Within HSEsol, SrSO4 (P21/c) is found to have a cell volume per atom of 13 Å3/atom. In experiments on SrSO4 (Pnma), the volume is 12.78 Å³/atom (diffraction).
Within DFT-r2SCAN, Hf₃BaN₄ (R3̄m) is found to have a cell volume per atom of 14 Å3/atom.
Within r²SCAN+rVV10, ThAsI (Pnma) is found to have a cell volume per atom of 33 Å3/atom.
Within DFT-r2SCAN, Ga₂Sc₂MgO₇ (P6₃mc) is found to have a cell volume per atom of 11 Å3/atom.
Sr3LaAl8 (Pmma) was studied in BEEF-vdW, where its cell volume per atom equals 25 Å3/atom.
Within DFT-r2SCAN, TlAu₂P₂ (Cmcm) is found to have a cell volume per atom of 21 Å3/atom.
Zr₃CdSe₃S₄ (R3̄) was studied in r²SCAN+rVV10, where its cell volume per atom equals 25 Å3/atom.
AgCsGeF₆ (F4̄3m) was studied in DFT-HSE06, where its cell volume per atom equals 19 Å3/atom.
Within DFT-r2SCAN, Sr4Zr3Ti3O16 (I-4m2) is found to have a cell volume per atom of 13 Å3/atom.
Within HSEsol, In₁₅BeAs₁₅Te (Cm) is found to have a cell volume per atom of 27 Å3/atom.
Within DFT-r2SCAN, ThCr2Si2-type Co₂SrSi₂ (I4/mmm) is found to have a cell volume per atom of 17 Å3/atom.
Within r²SCAN+U, Ca₈Mo₇O₃₂As (P4̄) is found to have a cell volume per atom of 13 Å3/atom.